- rhombohedral CdPbSTe [R3m], As-on-Te substitution, 7.69% As doping: TPSS theoretical widest gap in the density of states around E<sub>F</sub> 0.335 eV, theoretical gap between the highest occupied and lowest unoccupied levels 0.000 eV
- tetragonal Zr<sub>3</sub>HfO<sub>8</sub> [P-4m2], neutral Hf vacancy, 48 atoms/cell: revPBE theoretical widest gap in the density of states around E<sub>F</sub> 3.292 eV, theoretical gap between the highest occupied and lowest unoccupied levels 0.272 eV
- orthorhombic Al<sub>2</sub>YN<sub>3</sub> [Cmc2<sub>1</sub>]: HSEsol theoretical widest gap in the density of states around E<sub>F</sub> 3.394 eV, theoretical gap between the highest occupied and lowest unoccupied levels 3.394 eV
- GeBiSbTe4 [R3m]: LDA theoretical widest gap in the density of states around E<sub>F</sub> 0.270 eV, theoretical gap between the highest occupied and lowest unoccupied levels 0.270 eV [lab value: GeBiSbTe4 (trigonal, R-3m): band gap 0.2 eV]
- SnSi5C6 [P3m1], B substituting for C (site 1 of 6), 1 in 18: r2SCAN theoretical widest gap in the density of states around E<sub>F</sub> 1.402 eV, theoretical gap between the highest occupied and lowest unoccupied levels 0.000 eV
- cubic spinel germanium(IV) nitride, C-on-N substitution, substitution level 1/16: HSE06+D3(BJ) theoretical widest gap in the density of states around E<sub>F</sub> 1.625 eV, theoretical gap between the highest occupied and lowest unoccupied levels 0.000 eV, net spin magnetization integrated over the cell 0.999 μB, highest spin moment of any atom 0.304 μB
- InLuAsCl, neutral Cl vacancy in a sheet, 36 atoms/cell: HSE06+D4 theoretical widest gap in the density of states around E<sub>F</sub> 0.966 eV, theoretical gap between the highest occupied and lowest unoccupied levels 0.868 eV, net spin magnetization integrated over the cell 1 μB, highest spin moment of any atom 0.043 μB
- monoclinic TiSi<sub>2</sub>O<sub>6</sub> [C2], neutral O vacancy (site 3 of 3), 36 atoms/cell: PBE theoretical widest gap in the density of states around E<sub>F</sub> 2.646 eV, theoretical gap between the highest occupied and lowest unoccupied levels 2.646 eV
- wurtzite ZnS [P63mc], Br substituting for S, 1 in 18: PBE+D4 theoretical widest gap in the density of states around E<sub>F</sub> 1.948 eV, theoretical gap between the highest occupied and lowest unoccupied levels 0.000 eV [lab value: undoped ZnS (2H, P63mc): band gap 3.91 eV (2 K, gap at Gamma)]
- 1T-SnSSe: HSE06@PBE theoretical widest gap in the density of states around E<sub>F</sub> 1.499 eV, theoretical gap between the highest occupied and lowest unoccupied levels 1.499 eV [lab value: SnSSe (alloy, P-3m1): band gap 1.59 eV (nanostructure, diffuse reflectance)]
- monoclinic AlSc<sub>3</sub>YN<sub>5</sub> [Cm], neutral Sc vacancy (site 1 of 3), 50 atoms/cell: HSEsol (remark: doubtful: the moment doesn't fit the electron count, so bands are partly filled on this k-mesh) theoretical widest gap in the density of states around E<sub>F</sub> 0.626 eV, theoretical gap between the highest occupied and lowest unoccupied levels 0.000 eV, net spin magnetization integrated over the cell 2.25 μB, highest spin moment of any atom 0.629 μB
- monoclinic VTa<sub>3</sub>O<sub>10</sub> [Pm], Cl-on-O substitution (site 3 of 10), 5% Cl doping: HSE06 (remark: doubtful) theoretical widest gap in the density of states around E<sub>F</sub> 2.302 eV
- YPtSb [F-43m], Pb substituting for Sb, 1 in 8: r2SCAN theoretical widest gap in the density of states around E<sub>F</sub> 0.248 eV, theoretical gap between the highest occupied and lowest unoccupied levels 0.000 eV [lab value: undoped YPtSb (F-43m): band gap 0.16 eV (high-temperature resistivity)]
- tetradymite-type Bi<sub>2</sub>Se<sub>2</sub>Te, neutral Li in an interstitial position, 35 atoms/cell: LDA theoretical widest gap in the density of states around E<sub>F</sub> 0.641 eV, theoretical gap between the highest occupied and lowest unoccupied levels 0.000 eV [lab value: undoped Bi2Se2Te (alloy, R-3m): band gap 0.25 eV (ARPES at 10-80 K)]
- Sn2GeSiO8 [P2], neutral Sn vacancy (site 1 of 2), 48-atom cell: r2SCAN+D3(BJ)-ATM theoretical widest gap in the density of states around E<sub>F</sub> 2.085 eV, theoretical gap between the highest occupied and lowest unoccupied levels 0.000 eV
- hexagonal Ge<sub>3</sub>Si<sub>3</sub>N<sub>8</sub> [P-6]: revTPSS theoretical widest gap in the density of states around E<sub>F</sub> 3.348 eV, theoretical gap between the highest occupied and lowest unoccupied levels 3.348 eV